Calculations on PbGeO$_3$ (lead metagermanate) (R32, No. 155) with PBE yield a hole effective mass m$_h$* harmonically averaged over directions of 0.811 m₀, a Voigt–Reuss–Hill shear modulus of 40.80 GPa, an E$_{VRH}$ of 110.6 GPa, a C11 of 195.8 GPa and a C12 of 108.8 GPa.
Calculations on Pd₃Bi₂AlCl₂ (I-4m2) (at 0.5 GPa) with PBE+D3(BJ) yield an a of 3.612 Å, a lattice parameter c of 26.40 Å, a density ρ of 8.051 g/cm³, an average nearest-neighbour interatomic distance of 2.695 Å, a shortest Cl–neighbor distance in the first coordination shell of 2.769 Å and a longest Cl–neighbour distance in the first coordination sphere of 2.769 Å.
Calculations on MoO$_6$W (P2$_1$/m, No. 11) with r²SCAN yield a computed VBM–CBM gap of 1.64 eV.
With PBEsol, we obtain for antiperovskite CCdNi$_3$ (Pm$\bar{3}$m, No. 221) a density ρ of 9.014 g/cm³, an average nearest-neighbour interatomic distance of 2.063 Å, an a of 3.811 Å and an average nearest-neighbor distance at the 12-coordinate Cd site of 2.695 Å. Measurements on it find a = 3.844 Å (cubic anti-perovskite).
Calculations on Sr$_2$FeNbO$_6$ (strontium iron niobate) (P4/mmm, No. 123) (biaxial ε$_∥$ = +4.5%, (110) plane) with PBEsol yield a V/N of 13.0 Å³/atom.
With PBEsol, we obtain for Ti2W2Cu (Cm) (+2% uniaxial strain along [010]) an a of 9.505 Å, a lattice parameter b of 3.299 Å, a lattice parameter c of 6.721 Å, a density ρ of 11.57 g/cm³, an average nearest-neighbour interatomic distance of 2.657 Å and a shortest Ti–neighbor distance in the first coordination shell of 2.674 Å.
With r²SCAN, we obtain for ThReB₄ (Cmmm) (+2% biaxial strain in the (001) plane) an a of 7.629 Å, a lattice parameter b of 9.765 Å, a lattice parameter c of 3.695 Å, a density ρ of 11.14 g/cm³, an average nearest-neighbour interatomic distance of 2.047 Å and a shortest Re–neighbor distance in the first coordination shell of 2.325 Å.
With PBE, we obtain for Ni (nickel) a V/N of 10.9 Å³/atom. Experiment gives it a volume of 10.94 Å³/atom (diffraction).
With PBE+U, we obtain for BaCr$_2$O$_{14}$P$_4$ (P$\bar{1}$, No. 2) a total magnetic moment per atom of 0.29 μB/atom.
With r²SCAN, we obtain for Br$_4$KSc (Cmmm, No. 65) (+1.5% [001]/[100] shear strain) a computed VBM–CBM gap of 2.80 eV.
Calculations on TaNb3VN5 (R3m) (at 6 GPa) with PBEsol yield a computed VBM–CBM gap of 0.00 eV.
With PET-OMat-S (machine-learned potential), we obtain for HfN$_3$TiZr (C2/m, No. 12) a Voigt–Reuss–Hill shear modulus of 134.9 GPa, an E$_{VRH}$ of 340.1 GPa, a Poisson's ratio from the Hill-averaged bulk and shear moduli of 0.260, a longitudinal sound velocity v$_l$ (polycrystalline) of 6.844 km/s, a polycrystalline transverse sound velocity of 3.896 km/s and a Debye temperature from elastic constants of 576.3 K.
With SevenNet-0 (machine-learned potential), we obtain for Ge$_2$NiPt$_3$Si$_2$ (Pm, No. 6) a bulk modulus of 156 GPa.
With HSE06, we obtain for FeTe (F-43m) (remark: not the ground state) a computed VBM–CBM gap of 0.00 eV.
Calculations on rock-salt argentous fluoride (Fm$\bar{3}$m, No. 225) with PBEsol (remark: without LO-TO splitting) yield a highest Γ-point phonon frequency of 189 1/cm. In the lab, it shows a zone-centre TO phonon of 5.1 THz (NaCl structure).
Calculations on Al3Sn (P63/mmc) with PBEsol yield a density ρ of 4.351 g/cm³, an average nearest-neighbour interatomic distance of 2.905 Å, an a of 5.962 Å, a lattice parameter c of 4.951 Å and an average nearest-neighbor distance at the 12-coordinate Al site of 2.993 Å.
With r²SCAN, we obtain for IrNb (Pmma, No. 51) a formation energy per atom of -0.57 eV atom⁻¹.
Calculations on a 2D form of S$_8$Sn$_3$Zr with WC yield an electron affinity of 6.03 eV.
With r²SCAN, we obtain for Hf$_2$O$_6$Zr (Immm, No. 71) (at 9 GPa) a longest O–neighbour distance in the first coordination sphere of 2.179 Å and a relative change in volume ΔV/V$_0$ of -3.063 %.
With PBE, we obtain for Si$_7$Sn (I$\bar{4}$2m, No. 121) an a of 5.610 Å, a lattice parameter c of 11.20 Å, a density ρ of 2.971 g/cm³ and an average nearest-neighbour interatomic distance of 2.396 Å.
With r²SCAN, we obtain for RbScHf2O6 (Amm2) (at 2.5 GPa) a longest Hf–neighbour distance in the first coordination sphere of 2.153 Å and a relative change in volume ΔV/V$_0$ of -1.619 %.
Calculations on BaO$_3$Ta (Pm$\bar{3}$m, No. 221) (biaxial ε$_∥$ = +1.5%, (111) plane) with PBE yield a density of electronic states g(E) within roughly 0.2 eV on either side of the Fermi level of 0.249 states/eV per atom, an E$_{strain}$ of 4.930 meV atom⁻¹ and a mean in-plane stress σ$_∥$ (positive = tensile) of 4.005 GPa.
With PBE+D3(BJ), we obtain for ClInLiN (R3m, No. 160) (remark: doubtful) a hole effective mass m$_h$* harmonically averaged over directions of 0.538 m₀.
With HSE06, we obtain for demicheleite-(Br) (bismuth thiobromide) a computed smallest valence-to-conduction band gap at the same k-point of 2.783 eV. Experiment gives BiSBr (Pnma) a smallest direct gap of 1.97 eV (nanostructure, diffuse reflectance).
With PW91, we obtain for cubic perovskite barium zirconium oxide (-2.4% [110] uniaxial strain) a computed smallest valence-to-conduction band gap at the same k-point of 3.195 eV. Measurements on unstrained BaZrO3 (cubic perovskite, Pm-3m) find a smallest direct gap of 4.86 eV (UV-visible transmittance).
With PBEsol, we obtain for w-boron nitride (+1.12% [1$\bar{1}$00]/[11$\bar{2}$0] shear strain) (remark: without LO-TO splitting) a highest Γ-point phonon frequency of 1117 1/cm. When unstrained BN (hexagonal, AA' stacking, P63/mmc) is measured, the highest zone-centre phonon is 1366 cm⁻¹ (Raman spectroscopy).
Calculations on Br$_2$MoP$_2$W (P$\bar{6}$m2, No. 187) (at 2 GPa) with LDA yield a density of electronic states g(E) within roughly 0.2 eV on either side of the Fermi level of 0.911 states/eV per atom.
With PBE, we obtain for BrCuHgS (Pmma, No. 51) (biaxial ε$_∥$ = +1%, (100) plane) a V/N of 25.4 Å³/atom. In experiments on unstrained BrCuHgS (Pmma), the volume is 23.77 Å³/atom (diffraction).
With r²SCAN, we obtain for HgMg3S2Se2 (P3m1) (-2% biaxial strain in the (11-20) plane) a strain component in the direction normal to (11$\bar{2}$0) of 2.245 %.
With PBEsol, we obtain for Li$_2$O$_5$Sn$_2$ (Ccc2, No. 37) (+0.5% [010] uniaxial strain) an a of 6.229 Å, a lattice parameter b of 16.71 Å, a lattice parameter c of 5.223 Å, a density ρ of 4.047 g/cm³, an average nearest-neighbour interatomic distance of 1.937 Å and a shortest Sn–neighbor distance in the first coordination shell of 1.910 Å.
With PBE+D3(BJ), we obtain for PdSeTe (P3m1, No. 156) a V/N of 21.4 Å³/atom.
Calculations on Mo$_2$Se$_3$Te (P3m1, No. 156) (biaxial ε$_∥$ = +0.75%, (0001) plane) with PBE+D3(BJ) yield a lowest Γ-point phonon frequency excluding acoustic modes (imaginary reported as negative) of 29.89 1/cm.